Simulation summary

According to r²SCAN, V₄CoOs₃ (Im3̄m, cubic) has a density of states within about 0.4 eV of the Fermi level of 0.749 states/eV per atom, a spin polarisation near the Fermi level of 49.36 % and a largest spin moment on one atom of 1.669 μB.

According to GGA-PBEsol, the (001) surface of TaNbN (P21/m) (10.8 Å film) has a density of states within about 0.2 eV of the Fermi level of 0.722 states/eV per atom.

At the r²SCANh level, orthorhombic copper germanate (remark: not the ground state) shows a calculated widest gap near the Fermi level of 2.569 eV, a calculated gap between filled and empty levels of 2.569 eV and a largest spin moment on one atom of 0.755 μB. Experimentally, it has an optical gap of 3.5 eV (roughly, at an unstated temperature, from the absorption edge).

According to PET-OMat-S (machine-learned potential), Sb substituting for Sn (next to 6 S) in Sn3PtS7Se (Cm) (1 in 6) has a substitution energy of 1.03 eV.

According to WC, zinc at the copper position in theta-CuGa₂ (on 1 of 8 sublattice sites) (remark: doubtful: it includes the strain energy of another functional's geometry) has a substitution energy of 0.36 eV.

According to HSE, As substituting for P (3-fold site) in Mg2LaZnP3 (P63/mmc) (1 in 18) has a substitution energy of 0.05 eV.

According to r²SCAN+SOC, the Ti₂InN MAX phase (101̄0) surface (13.2 Å thick film) has a work function of 3.65 eV.

At the MS-B86bl level, iridium at the platinum position in RhPtSi (F4̄3m, cubic) (on 1 of 8 sublattice sites) (remark: doubtful: it includes the strain energy of another functional's geometry) shows a substitution energy of 0.73 eV.

According to PBEsol+D3(BJ), a neutral tellurium interstitial in ordered GaTe₀.₃₇₅Se₀.₁₂₅S₀.₅ (P1, triclinic) (32-atom supercell, elemental reference states) (remark: doubtful: it includes the strain energy of another functional's geometry) has a formation energy of 1.28 eV.

At the optB88-vdW level, Ga substituting for In in Hf10In3Sb3 (P-62m) (1 in 6) (remark: doubtful: it includes the strain energy of another functional's geometry) shows a substitution energy of -0.91 eV.

At the GGA-PBEsol level, aluminum at the indium position in SrIr₂In₂ (I4/mmm, tetragonal) (on 1 of 10 sublattice sites) shows a substitution energy of -0.69 eV.

According to r²SCAN, the (110) surface of CrNi5Zn4 (P4/mmm) (5.5 Å film) has a magnetic moment of 0.38 μB/atom.

According to r²SCAN, neutral antimony on the gallium site (site 2 of 6) in Ga₆AlAsSb₆ (R3m, rhombohedral) (supercell of 42 atoms) has a density of states within about 0.4 eV of the Fermi level of 0.094 states/eV per atom.

At the HSE level, HfZr2AuN (P4/mmm) shows a calculated band gap of 0.00 eV.

At the GGA-PBEsol level, Sn substituting for Nb in Mg2ScNbO6 (R3) (1 in 4) shows a calculated widest gap near the Fermi level of 3.831 eV and a calculated gap between filled and empty levels of 0.000 eV.

According to r²SCAN+D3(BJ), Y₂Nb₂C₃ (C2/m, monoclinic) has a density of states within about 0.2 eV of the Fermi level of 0.428 states/eV per atom.

According to PBEsol+DMFT, H-phase Ti₂AlC has a largest lasting moment of a d shell in the paramagnet of 0.069 μB and a largest instantaneous moment of a d shell of 1.554 μB.

At the r²SCAN+SOC level, germanium at the bismuth position (11-fold site) in a sheet of CuBi (on 1 of 16 sublattice sites) (remark: doubtful: it includes the strain energy of another functional's geometry) shows a substitution energy of 0.45 eV.

According to HSE, K2SBr6 (Fm-3m) has a hole mass (harmonic mean over directions) of 1.838 m_e.

At the HSE level, bismuth at the tellurium position (4-fold site) in Sc₄GeTe₄ (C2/m, monoclinic) (on 1 of 24 sublattice sites) shows a substitution energy of 2.25 eV.

At the MS-B86bl level, the (100) surface of CaPdNiP2 (I-4m2) (6.0 Å film) shows a density of states within about 0.2 eV of the Fermi level of 0.412 states/eV per atom.

At the GGA-PBEsol level, Sc3AgZn8 (P3m1) (remark: doubtful) shows an energy of mixing from ScZn2 and AgZn2 in the P63/mmc structure of -35.37 meV/atom.

At the LDA level, hafnium at the zirconium position (11-fold site) in Zr₂Sn (P6₃/mmc, hexagonal) (on 1 of 24 sublattice sites) shows a density of states within about 0.4 eV of the Fermi level of 0.689 states/eV per atom.

According to r²SCAN, antimony at the tin position (7-fold site) in Pd₂NiSn₄ (R3̄m, rhombohedral) (on 1 of 16 sublattice sites) has a lattice constant a of 4.223 Å, a lattice constant c of 27.59 Å, a mean distance from the doped site to its 7 nearest neighbours of 2.869 Å and a change in volume per atom of 0.314 %.

According to GAM, AgZnPS₄ (I4̄, tetragonal) has a mean electronic relative permittivity of 5.222, a long-wavelength refractive index (mean over directions) of 2.285 and a birefringence (extraordinary less ordinary index) of 0.020.

At the r²SCAN level, pyrite-type MgSe2 (Pa-3) shows a lattice constant a of 6.464 Å.

According to r²SCAN, neutral gallium on the indium site in InGaAlSb₃ (Cm, monoclinic) (36-atom supercell, elemental reference states) has a formation energy of 0.08 eV.

According to optB86b-vdW, hafnium at the vanadium position in V₄Cr₃Ir (P4/mmm, tetragonal) (on 1 of 16 sublattice sites) (remark: doubtful: it includes the strain energy of another functional's geometry) has a substitution energy of 0.75 eV.

At the r²SCAN level, BaYAgSSe₂ (Cmcm, orthorhombic) shows a hole mass (harmonic mean over directions) of 0.477 m_e.

At the EV93 level, Pb₂SnSTeSe (Cmcm, orthorhombic) shows an electron effective mass of 0.23 m_e.

At the r²SCAN+rVV10 level, the Sc₃AgIn₂ (101̄0) surface (P3̄m1, trigonal) (8.5 Å thick film) shows a surface energy of 1.39 J/m2.

At the optB86b-vdW level, Zr₆CoSn₂ (P6̄2m, hexagonal) shows a density of states within about 0.4 eV of the Fermi level of 1.077 states/eV per atom.